PbS (I4/mmm) by rev-vdW-DF2 -> calculated band gap 0.4 eV; vs experiment: PbS (Fm-3m): band gap 0.41 eV (bulk)
Cd2LiGe (F-43m) by RPBE -> calculated band gap 0.0 eV
protoenstatite (MgSiO3) by HSE06@PBE -> calculated band gap 6.8 eV; vs experiment: MgSiO3 (enstatite, Pbca): band gap 8.8 eV (300 K, normal-incidence specular reflectance)
Sc2Ge2Te5 (P-3m1), +2.4% uniaxial strain along [11-20], other dimensions held by HSEsol -> calculated band gap 1.0 eV
ilmenite-type MgGeO3 (R-3) by r²SCAN+rVV10 -> calculated band gap 4.9 eV; vs experiment: MgGeO3 (Pbca): optical gap 5.68 eV (polycrystal, 295 K, diffuse reflectance)
LaOF (P4/nmm) by GW (G₀W₀@PBE) -> calculated band gap 3.6 eV
InBN2 (R3m) by DFT-LDA -> calculated band gap 0.8 eV
BaTeF6 (Fdd2), +2% uniaxial strain along [010], other dimensions held by HSE06@PBE -> calculated band gap 7.2 eV
fluorite PrO2 (Fm-3m), at 12 GPa by HSE03 -> calculated band gap 0.0 eV; vs experiment: PrO2 (fluorite, Fm-3m) at ambient pressure: band gap 2.0 eV (powder, diffuse reflectance)
ordered In0.5GaAl0.5S3 (R3) by HSE06@PBE -> calculated band gap 2.0 eV
ordered W0.75Mo0.25O3 (P4/mmm) by GGA-PBE -> calculated band gap 0.2 eV
In3Al2GaN3As3 (Cm) by GGA-PBE -> calculated band gap 0.0 eV
ordered Hg1.5Cd1.5Sb2 (P-42m), at 6 GPa by HSE -> calculated band gap 0.0 eV
HfSnS4 (Cmmm), +1.5% biaxial strain parallel to (001) by GGA-PBEsol -> calculated band gap 0.0 eV
ordered Sn0.5Ge0.5S0.25Se0.75 (Pm), at 2 GPa by GLLB-SC -> calculated band gap 0.8 eV
TiMoC2 (P4/mmm) by DFT-LDA -> calculated band gap 0.0 eV
NiPS3 (C2/m) by rVV10 -> calculated band gap 0.6 eV; vs experiment: band gap 1.6 eV
Hg3In2S6 (P3m1) by HSEsol -> calculated band gap 0.2 eV
Pb3STe2 (I4/mmm), +2.4% uniaxial deformation along [001], cell otherwise fixed by HSE06@PBE -> calculated band gap 0.4 eV
ordered Sn0.5Ge0.5 (R3m), +3% biaxial strain parallel to (0001) by GGA-PBEsol -> calculated band gap 0.0 eV
LaLuO3 (P3m1), -0.8% strain applied along the [0001] axis by HSE06@PBE -> calculated band gap 6.0 eV; vs experiment: unstrained LaLuO3 (perovskite, Pnma): optical gap 5.6 eV
ordered Sc0.5In0.5N (R-3m), +2% biaxial strain parallel to (0001), zero out-of-plane strain by HSE -> calculated band gap 2.3 eV
ordered Ge0.75Si0.25 (P6_3mc) by DFT-LDA -> calculated band gap 0.2 eV
LiAgAu2Cl8 (P-1) by PBE+D3(BJ) (remark: doubtful) -> calculated band gap 0.6 eV
ordered Hf0.8Zr0.2N (I4/m), +1.6% biaxial strain parallel to (001) by r²SCAN -> calculated band gap 0.0 eV
Cd5HgS6 (P3m1) by HSE06+D3(BJ)-ATM -> calculated band gap 1.7 eV
WSe3 (P4/ncc) by HSE -> calculated band gap 1.1 eV
zinc-blende InAs (F-43m) by WC -> calculated band gap 0.0 eV; vs experiment: band gap 0.35 eV (bulk)
TaNbO5 (Pmc2_1) by GGA-PBEsol -> calculated band gap 2.7 eV
SnTe (Fm-3m), on the lattice of GeTe by GGA-PBEsol -> calculated band gap 0.0 eV; vs experiment: unstrained SnTe (Fm-3m): band gap 0.3 eV (0 K)
TlI (Fm-3m), +0.5% biaxial strain parallel to (001) by HSE06@PBE -> calculated band gap 2.8 eV; vs experiment: unstrained TlI (Cmcm): band gap 2.8 eV
KBe2BO3F2 (R32), at 20 GPa by GW (G₀W₀@PBE) -> calculated band gap 11.8 eV; vs experiment: KBe2BO3F2 (R32) at ambient pressure: optical gap 9.7 eV (7 K, lowest)